DFT results

crystal	symmetry	case	functional	result	experiment
CsPaO3	R-3	temperature: 300	HSE06	BTE-predicted c-direction phonon thermal conductivity κph at 300 K in HSE06 0.86 W/mK	-
Ba4Bi3SnO12	Im-3m	-	r2SCAN	smallest principal value of ħω_p 2.79 eV; intermediate-to-maximum principal plasma frequency ratio 1; total solar absorptance of a smooth, flat surface 73 %; visible light transmittance of a film 10 nm thick 91 %; plasmonic figure of merit −ε′/ε″ at 633 nm 0.00; reflectivity R(λ = 633 nm) 3 %	-
ordered Cd0.5Zn0.5As2	P21/c	-	r2SCAN+rVV10	E_form -0.17 eV/atom	-
YNbCo2Sb2	P-4m2	-	r2SCAN	volume 18.9 A^3/atom	-
Be3PdTe4	P-4m2	-	HSE06	computed minimum vertical gap between the valence and conduction bands 1.98 eV	-
D024 ZrPd3	P63/mmc	(10-10) surface	r2SCAN+rVV10	surface energy per unit area 2.25 J/m²	-
Sc2Si3	P6/mmm	-	r2SCAN	D_calc 3.24 g/cm3; energy relative to the most stable decomposition products 125 meV atom⁻¹; cohesive energy 4.98 eV/atom; Fermi-level density of states 0.43 per eV per atom	-
La4Os6O19	I23	-	r2SCAN	volume 12.8 A^3/atom	volume 12.78 Å³/atom (diffraction)
Mg4Cd2SeS5	P3m1	-	r2SCAN	magnetic moment per atom 0.00 μ_B/atom	-
GeSb4Se4	P-3m1	-	r2SCAN+D4	magnetic moment per atom 0.00 μ_B/atom	-
Ge2VO6	P42/mnm	temperature: 300	Boltzmann equation in the hybrid HSE06	phonon ⟨Γ/ω⟩ at 300 K (HSE06, BTE) 1.18 %; κC/(κP + κC) at 300 K (phonon BTE, HSE06) 3.52 %	-
RbTeO3	Cc	-	r2SCAN	computed electronic band gap 3.08 eV	-
chalcopyrite magnesium silicon nitride	-	temperature: 300, grain: 20	r2SCAN+rVV10	phonon thermal conductivity along the c axis at 300 K from r2SCAN Boltzmann transport calculations 59.51 W/mK	MgSiN2 (Pna21): thermal conductivity 23 W/(m K) (ceramic, 300 K)
ZrNb12N (110)	I4/mmm	-	r2SCAN	surface energy per unit area 2.20 J/m²	-
Au4WO5	I-4	temperature: 600, bands: hse06, carriers: holes, doping: 19	perturbation theory (r2SCAN+U)	high-frequency dielectric constant used as input to AMSET 4.9	-
CaMg	Pm-3m	-	r2SCAN, harmonic	lowest zone-center optical phonon frequency from r2SCAN (imaginary modes shown as negative) 209 cm⁻¹; maximum Γ-point phonon frequency ω_max (r²SCAN, no non-analytic term correction) 209 cm⁻¹; lowest cell-doubling phonon frequency (r2SCAN, negative if imaginary) 53 cm⁻¹; most negative vibrational frequency with the r2SCAN meta-GGA (0 if all frequencies are real) 0 cm⁻¹; highest r2SCAN phonon frequency 209 cm⁻¹; average phonon frequency ⟨ω⟩ calculated with r2SCAN 141 cm⁻¹	-
Ta3V5O20	P1	-	r2SCAN+U	D_calc 4.20 g/cm3; energy relative to the most stable decomposition products 17 meV atom⁻¹	-
Cu3O4	P4/m	-	r2SCAN+U	computed minimum vertical gap between the valence and conduction bands 0.93 eV	-
HgSbP	P3m1	-	r2SCAN+rVV10	shear modulus μ 16 GPa; modulus of elasticity 43 GPa	-
Sc4HfTiN6	C2/m	-	r2SCAN	magnetic moment per atom 0.00 μ_B/atom	-
zinc-blende GaSb	F-43m	-	G0W0 with spin-orbit coupling	computed electronic band gap 0.70 eV	band gap 0.7 eV (cubic, 300 K)
La2Bi2Th5O10	I4/mmm	-	HSE06	computed minimum vertical gap between the valence and conduction bands 1.04 eV; D_calc 9.64 g/cm3; energy relative to the most stable decomposition products 75 meV atom⁻¹	-
Ba3Ag2Si2Te8	I-42d	-	HSE06	computed electronic band gap 1.49 eV	-
LuBi3O6	P1	-	r2SCAN	computed electronic band gap 2.82 eV	-